- Li4Mg3Hg [Im-3m]: MACE-MPA-0 (machine-learned potential) mean atomic volume 19.3 Å^3/atom
- Fe2Ni3 [Immm]: PET-OMat-S (machine-learned potential) mean atomic volume 11.1 Å^3/atom
- WMoS3Te [Pm]: r2SCAN+D3(BJ) mean atomic volume 20.0 Å^3/atom
- Ni4TiSiO8 [F-43m]: r2SCAN+rVV10 mean atomic volume 9.7 Å^3/atom
- MgY2Sb2 [P4/mbm]: DFT-PBE mean atomic volume 27.3 Å^3/atom
- CoNiGeSi [Pmc2_1]: DFT-PBEsol mean atomic volume 12.2 Å^3/atom
- Ba4ZrTiSn2O12 [I4/mmm]: DFT-PBE mean atomic volume 14.3 Å^3/atom
- zinc blende magnesium telluride: PBE+D3 mean atomic volume 33.7 Å^3/atom; vs experimental value: MgTe (P63mc): volume 32.42 Å³/atom (diffraction)
- ScAl2BiO6 [R3]: SCAN mean atomic volume 10.4 Å^3/atom
- Hf2TiN3 [Immm]: DFT-PBEsol mean atomic volume 10.7 Å^3/atom
- AuSbO4 [C2/c]: MACE-MPA-0+D3(BJ) (machine-learned potential) mean atomic volume 16.9 Å^3/atom
- Mo3SeS5 [Cm]: PBE+D3(BJ) mean atomic volume 17.6 Å^3/atom
- 2H-niobium diselenide [P6_3/mmc]: r2SCAN+D3(BJ) mean atomic volume 21.7 Å^3/atom; vs experimental value: volume 21.44 Å³/atom (diffraction)
- bcc molybdenum: MEAM (force field) mean atomic volume 15.6 Å^3/atom; vs experimental value: volume 15.57 Å³/atom (diffraction)
- Ga2Al2N2AsP [Pm]: DFT-PBE mean atomic volume 16.5 Å^3/atom
- TiWO5 [Pmn2_1]: MACE-MPA-0 (machine-learned potential) mean atomic volume 13.7 Å^3/atom
- CsCl-type LiAg [Pm-3m]: PET-OMAD-S (machine-learned potential) mean atomic volume 15.0 Å^3/atom; vs experimental value: volume 15.90 Å³/atom (diffraction)
- In6AlGaTe8 [Amm2]: DFT-r2SCAN mean atomic volume 33.0 Å^3/atom
- YNi3Rh2 [P6/mmm]: DFT-PBE (remark: doubtful) mean atomic volume 15.2 Å^3/atom
- MgLu2Ga [Fm-3m]: DFT-PBEsol mean atomic volume 21.9 Å^3/atom
- PdSbTe [P213]: DFT-PBE mean atomic volume 24.4 Å^3/atom; vs experimental value: volume 23.27 Å³/atom (diffraction)
- RuMoIr2Si8 [P2/m]: DFT-PBEsol mean atomic volume 14.8 Å^3/atom
- Sc3CuS3Se2 [P-62m]: MACE-MPA-0 (machine-learned potential) mean atomic volume 30.0 Å^3/atom
- magnesium silicon nitride (MgSiN2) [R-3m]: PET-OMat-S (machine-learned potential) mean atomic volume 8.6 Å^3/atom